First-principles data

At the r²SCAN+U level, KFeO3 (space group P63/mmc) shows a cell volume per atom of 13.9 Å³ per atom.
According to r²SCAN+U, Ra3FeIrO7 (space group I4mm) has a cell volume per atom of 15.6 Å³ per atom.
At the r²SCAN+U level, NaMn2F6 (space group Fdd2) shows a cell volume per atom of 14.8 Å³ per atom.
According to HSE06 hybrid DFT, NaBePO4 (space group Cm) has a cell volume per atom of 11.5 Å³ per atom. Experimentally, NaBePO4 (P21/c) has a volume of 10.74 Å³/atom (diffraction).
According to DFT (PBE), BaHgSn (space group P6_3/mmc) has a cell volume per atom of 34.9 Å³ per atom. In the lab, BaHgSn (P63/mmc) shows a volume of 33.17 Å³/atom (diffraction).
According to r²SCAN+rVV10, SrCeF6 (space group Amm2) has a cell volume per atom of 13.5 Å³ per atom.
According to r²SCAN+rVV10, Ti4Ta5C8O2 (space group P-3m1) has a cell volume per atom of 11.1 Å³ per atom.
At the r²SCAN+U level, Be2MoF6 (space group Amm2) shows a cell volume per atom of 17.6 Å³ per atom.